Simulation summary

Br$_2$HfI$_4$In$_2$ [No. 12], under biaxial strain of -1.5% in the (100) plane | r2SCAN meta-GGA | atomic volume: 37.8 A^3/atom
CaLaAuZn [F-43m] | DFT (PBEsol) | atomic volume: 24.4 A^3/atom
MoFeIr2 [P4/mmm] | DFT (PBEsol) | atomic volume: 13.3 A^3/atom
Mg$_2$O$_4$Sn [No. 36] | DFT (PBEsol) | atomic volume: 10.7 A^3/atom
Hg$_3$MgSeTe$_3$ [No. 160] | r2SCAN meta-GGA | atomic volume: 33.2 A^3/atom
C5OsSe5 [C2/c] | rVV10 | atomic volume: 25.3 A^3/atom
WC-type NNb | CHGNet 0.3.0 (machine-learned potential) | atomic volume: 11.1 A^3/atom [observed: volume = 10.44 Å³/atom (diffraction)]
Be2Cd3SSe4 [Imm2] | DFT (PBEsol) | atomic volume: 22.5 A^3/atom
V3PbC [Cmcm], at 8 GPa | DFT (PBEsol) | atomic volume: 13.3 A^3/atom
MoRh$_2$TaTi$_2$ [No. 99] | HSE06 hybrid DFT | atomic volume: 15.7 A^3/atom
Ba$_2$GeMg$_4$O$_{14}$Si$_3$ [No. 6] | r2SCAN meta-GGA | atomic volume: 14.3 A^3/atom
AlNi$_4$U [No. 216], under biaxial strain of +1% in the (001) plane | DFT (PBEsol) | atomic volume: 13.2 A^3/atom